Formula	Space group	Case	lab value	Method	Volume per atom [Å³ per atom]
WC-type NbN	P-6m2	at 12 GPa	NbN (P-6m2) at ambient pressure: volume 10.44 Å³/atom (diffraction)	DFT (PBE)	10.6
C₂TiZr	R3̄m, #166	-	-	r²SCAN+rVV10	11.6
HfO₇TiY₂	Cm, #8	-	-	DFT (PBE)	15.7
GeNi₈Si₇	Pm, #6	+1.5% uniaxial strain along [100]	-	r2SCAN meta-GGA	12.1
AlNTi	I4̄m2, #119	-	-	DFT (PBE)	12.0
MgZn4SSe4	Imm2	-	-	PBE+D3(BJ)	22.8
Li₁₃Sn₅	P3̄m1, #164	+0.8% uniaxial strain along [1-100]	unstrained Li13Sn5 (P-3m1): volume 18.20 Å³/atom (diffraction)	PET-OMAD-S (machine-learned potential)	17.5
O₄PbRu	P4̄2₁m, #113	-	-	DFT (PBEsol)	12.4